Simulation summary

A Zn dopant on a Cu site (Zn(Cu)) in CuInSSe [I2_12_12_1, orthorhombic] (1 out of 8) was studied in DFT (PBEsol), where its substitution energy E_sub equals 0.09 eV.
LaRhPdIn2 [P4/nmm] was studied in DFT (PBEsol) (remark: without LO-TO splitting), where its maximum zone-center phonon frequency (no LO-TO splitting) equals 216 cm⁻¹.
Within DFT (PBEsol), Ba2HoNbO6 [Fm-3m] is found to have a maximum local spin moment of 3.837 Bohr magnetons.
A neutral Ge antisite on the As site (Ge(As)) in BaPd2GeAs [I4/mmm, tetragonal] (relative to the pure elements, supercell of 30 atoms) was studied in DFT (PBEsol), where its formation energy equals 0.43 eV.
Experiment gives CoNi (alloy, Fm-3m) an ordered moment of 1.8 μB (for Co, neutron diffuse scattering). CoNi [P-6m2] was studied in TPSS, where its electronic density of states near the Fermi level (within about 0.4 eV) equals 1.091 states/eV per atom, its spin polarization around the Fermi energy equals -71.03 % and its maximum local spin moment equals 1.692 Bohr magnetons.
Within HSE06 hybrid DFT, the (100) face of Zn4STe3 [I-42m, tetragonal] (slab thickness = 11.8 Å) is found to have a surface formation energy of 0.67 J m⁻².
Within HSE06 hybrid DFT, BaMnP2O7 [P-1, triclinic] is found to have an a of 5.463 Å, a cell length b of 7.374 Å and a lattice constant c of 7.624 Å.
Within DFT (PBEsol), an Au dopant on a Mg site (Au(Mg)) in Ca3MgO4 [Pmmm, orthorhombic] (1 out of 4) is found to have a total spin moment per cell of 1 Bohr magnetons and a maximum local spin moment of 0.445 Bohr magnetons.